* Ti2SSe3 [P3m1]: LDA (VWN) (remark: doubtful) electronic density of states near the Fermi level (within about 0.2 eV) 0.332 states/eV per atom
* Mg4H2O5 [P-3m1], +1% uniaxial strain along [1-100]: HSE06@PBE calculated band gap 6.09 eV
* CsBrF [I4/mmm], +1.5% biaxial strain in the (001) plane: PET-OMAD-S (machine-learned potential) average volume per atom 30.5 A^3/atom
* Ta2WMoS8 [Pmm2], +1.6% uniaxial strain along [100]: PBE electronic density of states near the Fermi level (within about 0.4 eV) 0.405 states/eV per atom
* Si2GeSn [P-4m2], +1% biaxial strain in the (110) plane: PBEsol (remark: without LO-TO splitting) maximum zone-center phonon frequency (no LO-TO splitting) 373 cm^-1
* Al5PAs4 [R3m]: revTPSS ΔE_f -0.48 eV atom⁻¹
* Hf3TiO8 [P-4m2]: RPBE calculated minimum vertical band gap 2.402 eV
* wurtzite GaP [P63mc], +3% biaxial strain in the (0001) plane: GW (G0W0@PBE) calculated band gap 1.28 eV; vs expt.: GaP (P63mc): band gap = 2.19 eV (nanostructure, film, 10 K, photoluminescence excitation)